First-principles data

compound	space group	system	theory	volume [Å³ per atom]	measured
SiC	P42/mnm	+1.6% biaxial strain in the (001) plane	EDIP (force field)	11.5	unstrained SiC (24-layer polytype, R3m): volume 10.37 Å³/atom (diffraction)
Ca2SiSe2S2	#9	-	DFT (r2SCAN)	24.6	-
YScSe3	#11	-	hybrid DFT (HSE06)	27.0	-
Zr3C	#71	-	DFT (r2SCAN)	19.3	-
SnSiGe2	Pmm2	-2.4% uniaxial strain along [100]	TPSS	25.3	-
Hg3Se2S	#8	-	PET-OMAD-S+D3(BJ) (machine-learned potential)	26.7	-
V2HgO6	#12	-	DFT-PBEsol	14.1	V2HgO6 (Pbca): volume 11.69 Å³/atom (293 K, diffraction)
GaNiCr4S8	#216	-	DFT-PBEsol	16.4	-
SnBaNa2Cl6	#146	-	DFT (r2SCAN)	29.0	-
GaAgPt2	#123	-	DFT-PBEsol	15.1	-
orthorhombic Cu2GeSe3	#44	-0.5% biaxial strain in the (001) plane	hybrid DFT (HSE06)	21.8	unstrained Cu2GeSe3 (Cc): volume 21.48 Å³/atom (293 K, diffraction)
AgLa5	#123	+2% biaxial strain in the (110) plane	DFT (r2SCAN)	34.1	-